{"formula": "potassium tantalate (KTaO3)", "sg": "Pm-3m", "case": "+3% uniaxial strain along [110]", "xc": "LDA", "volume [Å³ per atom]": 12.5, "lab value": "unstrained KTaO3 (Pm-3m): volume = 12.69 Å³/atom (298 K, diffraction)"}
{"formula": "Mg3CdZn4O8", "sg": "Pm", "case": "-1% uniaxial strain along [001]", "xc": "SevenNet-l3i5 (machine-learned potential)", "volume [Å³ per atom]": 12.8}